| Compound | Space group | Case | lab value | Theory | Remark | Result |
|---|---|---|---|---|---|---|
| Ni5Ag3 | Fmmm | - | - | r2SCAN meta-GGA | - | DOS within ~0.4 eV of EF 0.961 states/eV per atom; spin polarization around the Fermi energy -67.44 %; largest on-site spin moment 0.660 μ_B |
| CrRh3 | Pm-3m, No. 221 | platinum at the rhodium position, 16.7% Pt substitution | - | OFR2 | - | DOS within ~0.4 eV of EF 1.062 states/eV per atom; spin polarization around the Fermi energy 32.58 %; M_tot per cell 3.289 μ_B; largest on-site spin moment 2.367 μ_B |
| Ti2Cu3Al | Cmmm, No. 65 | (100) slab, 4.1 Å slab | - | BEEF-vdW | doubtful: it includes the strain energy of another functional's geometry | surface energy γ 1.65 J/m2 |
| Ga2TeSe | C2/m, No. 12 | 2D slab, 3 monolayers | GaTe0.5Se0.5 (alloy, monoclinic, C2/m): band gap = 1.8 eV (nanostructure, photoluminescence) | HSE06+D3(BJ) | - | calculated Eg^dir 1.584 eV; directionally averaged hole effective mass (harmonic mean) 2.849 m0 |
| In2GaP2As | Pm, No. 6 | - | - | WC | - | calculated largest eigenvalue gap in the neighborhood of the Fermi level 0.370 eV; calculated ε(lowest unoccupied) − ε(highest occupied) 0.370 eV |
| cryolite-type Na3ScF6 | - | (001) slab, 16.2 Å slab | - | HSE06 hybrid DFT | - | calculated Eg^dir 8.236 eV |
| Nb2V2CN3 | P3m1, No. 156 | (11-20) slab, 4.3 Å slab | - | HSE06 hybrid DFT | - | calculated energy band gap 0.00 eV |
| Fe3RhCo2 | P4/mmm, No. 123 | (110) slab, 4.0 Å slab | - | HSE06 hybrid DFT | doubtful: it includes the strain energy of another functional's geometry | surface energy γ 2.47 J/m2 |
| Sr2Ag2ZrS5 | C2/m | (010) surface, 5.8 Å film | - | HSE06 hybrid DFT | - | average nearest-neighbour interatomic distance 2.518 Å; z_max − z_min of the slab's atomic positions 5.086 Å; minimum distance between any two atoms 2.351 Å |
| ScZrIrAg | F-43m, No. 216 | - | - | HSEsol | - | DOS within ~0.4 eV of EF 0.573 states/eV per atom |
| CdAt2 | - | neutral astatine-on-cadmium antisite defect in a sheet, supercell size: 36 atoms | - | DFT (PBEsol) | - | electron affinity (EA) 4.81 eV |
| Ca5Pd2Ge | Fmmm | neutral Pd vacancy (site 2 of 2), 32-atom cell, from the pure elements | - | DFT (PBEsol) | doubtful: a label or description may not fit the structure that was computed | E_form 1.70 eV |
| BaCuMnSe3 | Cmcm, No. 63 | (110) slab, 3.8 Å slab | - | optB88-vdW | - | IP 4.66 eV |
| HfRhAs | Pnma, No. 62 | - | - | r2SCAN meta-GGA | - | unit-cell parameter a 6.575 Å; unit cell dimension b 3.901 Å; lattice constant c 7.567 Å |
| PdAgS4 | P2/c, No. 13 | (010) slab, 11.6 Å slab | - | HISS | - | work function 5.83 eV |
| Ni2AuAgSn4 | C2/m, No. 12 | neutral vacancy on the tin sublattice (next to 1 Ag, 2 Au and 3 Ni), supercell size: 32 atoms | - | DFT (PBEsol) | - | DOS within ~0.4 eV of EF 0.502 states/eV per atom |
| GeSi8C | Imm2 | P substituting for Si (site 5 of 8), 1 in 40 | - | DFT (PBEsol) | - | ΔE_sub -0.17 eV |
| Ga4Al4Te3Se5 | P3m1, No. 156 | neutral vacancy on the tellurium sublattice (site 2 of 3), 48-site supercell, all Δμ = 0 relative to the elemental phases | - | HSE06+D3(BJ) | doubtful: it includes the strain energy of another functional's geometry | E_form 2.43 eV |
| K2UO4 | I4/mmm, No. 139 | vanadium at the uranium position, 11.1% V substitution | - | r2SCAN meta-GGA | - | M_tot per cell 1 μ_B; largest on-site spin moment 0.105 μ_B |
| CdHg2S3 | Cmc21 | In substituting for Hg, 1 in 12 | - | DFT (PBEsol) | - | calculated ε(lowest unoccupied) − ε(highest occupied) 0.000 eV |
| Ta2Mn3Ge | R-3m | neutral Ge vacancy, 24-atom cell | - | HSE06 hybrid DFT | - | DOS within ~0.4 eV of EF 0.536 states/eV per atom; spin polarization around the Fermi energy -16.56 %; M_tot per cell 26.47 μ_B; largest on-site spin moment 3.254 μ_B |
| WMoCrC3 | P3m1, No. 156 | (11-20) slab, 5.7 Å slab | - | HSE06 hybrid DFT | - | DOS within ~0.2 eV of EF 0.372 states/eV per atom |
| scheelite-type CaMoO4 | I41/a | Fe substituting for Ca, 1 in 4 | - | HSE06 hybrid DFT | - | unit-cell parameter a 5.190 Å; lattice constant c 11.22 Å; mean dopant–neighbour distance over the 8 closest atoms 2.372 Å; relative change in volume per atom -3.991 % |
| Pt2Al3 | P-3m1, No. 164 | - | - | r2SCAN+rVV10 | - | DOS within ~0.2 eV of EF 0.165 states/eV per atom |
| Mg2Cd2S3Te | R3m | Bi substituting for Te, 1 in 4 | - | MACE-MPA-0 (machine-learned potential) | - | ΔE_sub 2.33 eV |
| Sr2YCu3O6 | - | thin (101)-oriented layer, approximately 11 Å thick, indexed in the ordered unit cell, with Au on the outermost Cu sites | - | HSE06 hybrid DFT | doubtful | work function 4.99 eV |
| Ta2WO6 | P42/mnm, No. 136 | - | - | PET-OMat-S (machine-learned potential) | doubtful: it relaxed to a cell whose proportions differ from the given one's by over 8% | min. optical phonon freq. at Γ (imag. as negative) 68.59 cm^-1 |
| Mg2Cd2HgS5 | Cm, No. 8 | (010) slab, 8.2 Å slab | - | r2SCAN meta-GGA | - | electron affinity (EA) 3.98 eV |
| Ba2Ti5O9 | P4/mmm, No. 123 | - | - | r2SCAN meta-GGA | - | unit-cell parameter a 4.003 Å; lattice constant c 12.26 Å |
| La5NS4 | R-3m, No. 166 | (11-20) slab, 7.9 Å slab | - | r2SCAN meta-GGA | - | DOS within ~0.2 eV of EF 0.634 states/eV per atom |
| PtSi | - | thin (101)-oriented layer, ≈8 Å thick, Pt → Pd substitution at the outermost Pt sites | - | BEEF-vdW | - | DOS within ~0.2 eV of EF 0.449 states/eV per atom |
| CaNiCN | P4/nmm | (100) surface, 5.1 Å film | - | HSE06 hybrid DFT | doubtful: it includes the strain energy of another functional's geometry | surface energy γ 1.40 J/m2 |